Simulation summary

formula; symmetry; case; method; atomic volume [Å³/atom]; measured
PdSe2; P2_1/c; (001) in-plane biaxial strain of +2%; rVV10; 23.1; unstrained PdSe2 (Pbca): volume = 21.20 Å³/atom (diffraction)
CsLiSO4; F-43m; -; PBEsol; 16.9; CsLiSO4 (Pnma): volume = 16.19 Å³/atom (diffraction)